When SrSi₂ (strontium disilicide) (P3̄m1, No. 164) (ISPIN = 1) is calculated with DFT (r2SCAN), the formation energy is -0.4 eV per atom. In experiments on SrSi2 (I41/amd), the formation enthalpy is -120.9 kJ/mol (298 K, Knudsen effusion mass spectrometry and weight loss).
When CsK₂As₇P₄ (P1̄, No. 2) is calculated with r2SCAN+rVV10, the largest Brillouin figure n⁷p²/ρv is 9626.9 10⁻⁹ m² s/kg and the change of the mean refractive index with pressure is 127.14 10⁻³ per GPa.
When Mg₂Ir₅CuB₂ (P4/mbm, No. 127) is calculated with DFT (r2SCAN), the share of sunlight that a flat surface absorbs is 41 %, the plasmonic quality −ε1/ε2 at 300 nm is 0.00, the reflectance at 300 nm is 44 %, the transmittance of daylight through a film 10 nm thick is 32 %, the contrast of the reflectance between polarisations at 300 nm is 2 points and the ratio of the second-greatest to the greatest of the three principal plasma energies is 0.38.
We ran r2SCAN+rVV10 on TlAgCdSe₂ (P2/m, No. 10) and found that its density is 7.33 g/cm³, its energy above competing phases is 32 meV/atom and its cohesive energy is 2.89 eV/atom.
When MgFe₂B₂ (I4/mmm, No. 139) is calculated with DFT-PBEsol, the formation energy is -0.2 eV per atom.
When Nd₂V₂O₄(SeO₃)₄·H₂O (C2/c, No. 15) is calculated with DFT (r2SCAN) (remark: 4f moments left out), the magnetic moment is 0.0 μB per atom.
We ran r2SCAN+rVV10 on Li7Pt4Bi4 (P-43m) and found that its width of the hyperbolic range of photon energy is 0.00 eV, its chroma C* is 32, its lightness L* is 65, its redness a* is 30, its yellowness b* is 10 and its least plasma energy over polarisations is 5.33 eV.
When Li2WO3(TeO3) (R3) is calculated with r2SCAN, static, by perturbation theory, the powder's static d is 8.44 pm/V and the static d for like polarisations in the best direction is 12.89 pm/V.
We ran hybrid DFT (HSE06) on Li₅Ca₉(BO₃)₇F₂ (P1, No. 1) and found that its calculated band gap is 6.0 eV.
We ran r2SCAN, for the best-conducting or the mean polarisation on SrCd₂Ge₂ (I4/mmm, No. 139) and found that its energy of the lowest plasmon for the best-conducting or the mean polarisation is 10.92 eV.
We ran r2SCAN+rVV10 on Cs₂Se₃S₂ (Cmc2₁, No. 36) and found that its magnetic moment is 0.0 μB per atom.
When CsBi2ClF6 (Amm2) is calculated with r2SCAN+rVV10, the density is 6.40 g/cm³ and the cohesive energy is 3.81 eV/atom.
We ran anisotropic Eliashberg theory in PBEsol on Hf₃Zr₃ReBi₂ (P6̄2m, No. 189) and found that its superconducting temperature by anisotropic Eliashberg theory is 11.1 K.
We ran DFT (r2SCAN) on Ca₃Zr₂TiO₉ (P2₁/c, No. 14) and found that its density is 4.45 g/cm³, its energy above competing phases is 13 meV/atom and its cohesive energy is 6.72 eV/atom.
We ran a learned potential on MoBe₃B₂ (P6/mmm, No. 191) and found that its height above the crystal of the lowest other structure that a search finds, as a learned potential alone relaxes both is -92 meV per atom.
When AgHg₂GaTe₄ (Pm, No. 6) is calculated with HSE06+D3, the calculated band gap is 0.2 eV.
When Rb₂LiAlF₆ (Pmm2, No. 25) is calculated with DFT (r2SCAN), the magnetic moment is 0.0 μB per atom.
We ran hybrid DFT (HSE06) on LuBi2O4Br (P4/mmm) and found that its calculated band gap is 2.3 eV.
When Hg3SnF6 (C2/m) is calculated with hybrid DFT (HSE06), the calculated band gap is 2.8 eV.
We ran DFT-PBEsol on NaBa₂O (Cmme, No. 67) and found that its logarithmic mean energy of the phonons that couple is 8.4 meV and its product of λ and the phonons' mean square energy is 32 meV².
We ran r2SCAN+rVV10 on Li₁₃(PNO₃)(PO₄)₃ (Pm, No. 6) and found that its formation energy is -2.4 eV per atom.
When SrCeV₂O₈ (I4̄m2, No. 119) is calculated with DFT (r2SCAN), the magnetic moment is 0.0 μB per atom.
We ran PBEsol, from the optical spectrum on LiIrSn₂ (Fm3̄m, No. 225) (wavelength: 633, thickness: 10) and found that its plasma energy of the free electrons is 5.08 eV.
When NaLiWO4 (Cmcm) is calculated with DFT (r2SCAN), the volume is 14 Å³ per atom.